silver hexafluorotitanate [P-31m], Zn on the Ag site, 1 in 6
functional: HSE06
calculated max. energy gap near E$_F$: 4.006 eV
calculated energy gap between occupied and unoccupied states: 0.000 eV

calcium orthovanadate [C2/m], Sn on the vanadium site, 1 in 8
functional: HISS
remark: doubtful
calculated max. energy gap near E$_F$: 3.491 eV
measured: undoped Ca3V2O8 (R3c): optical gap = 3.5 eV (fundamental absorption boundary, optical absorption)

magnesium selenide [Pmmn], S on the Se site (site 2 of 2), 8.33% S
functional: HSE06
calculated max. energy gap near E$_F$: 3.562 eV
calculated energy gap between occupied and unoccupied states: 3.562 eV
measured: undoped MgSe (zinc blende, F-43m): band gap = 4.05 eV (300 K)

manganese(II) telluride [I-4m2]
functional: HSEsol
calculated max. energy gap near E$_F$: 2.786 eV
calculated energy gap between occupied and unoccupied states: 2.786 eV
highest spin magnetic moment among all atomic sites: 4.577 μB
measured: MnTe (NiAs type, P63/mmc): ordered moment = 5 μB (for Mn); MnTe (P63/mmc): band gap = 1.3 eV (roughly, an indirect gap, at liquid-helium temperature, on a bulk sample)